{"compound": "BaAlSiH", "space_group": "P3m1, trigonal", "system": "+1% biaxial strain in the (0001) plane", "method": "GGA-PBE", "strain energy [meV/atom]": 1.703, "average in-plane stress (σxx + σyy)/2 (tensile > 0) [GPa]": 1.327}
{"compound": "HCoSe2", "space_group": "Cmcm, orthorhombic", "method": "DFT-LDA", "electronic density of states near the Fermi level (within about 0.2 eV) [states/eV per atom]": 0.382}
{"compound": "Ag", "space_group": "Fm-3m", "system": "-2% uniaxial strain along [001]", "method": "revPBE+D3(BJ)", "average volume per atom [A^3/atom]": 17, "experimental value": "unstrained Ag (Fm-3m): volume 17.05 Å³/atom (293 K, diffraction)"}
{"compound": "O1-NiO2", "space_group": "P-3m1", "method": "PBE+D3(BJ)", "Voigt–Reuss–Hill shear modulus [GPa]": 41.05, "Hill-averaged Young's modulus [GPa]": 102.1, "energy relative to the R-3m phase [meV/atom]": -10.30}